Simulation summary

- tin(II) sulfide (Fm-3m), constrained to the GeS lattice: LAK (remark: doubtful: the k-points may have missed a band edge, or a crossing of bands) calculated smallest valence-to-conduction band gap at the same k-point 0.699 eV; vs experiment: unstrained SnS (orthorhombic alpha, Pnma): smallest direct gap 1.5 eV
- titanium orthosilicate (Cmmm): DFT-PBEsol calculated smallest valence-to-conduction band gap at the same k-point 1.046 eV
- Si2GeO6 (C2): HSE06@PBE calculated smallest valence-to-conduction band gap at the same k-point 6.962 eV
- GeSb2Se2Te2, 2D slab: SCAN calculated smallest valence-to-conduction band gap at the same k-point 0.813 eV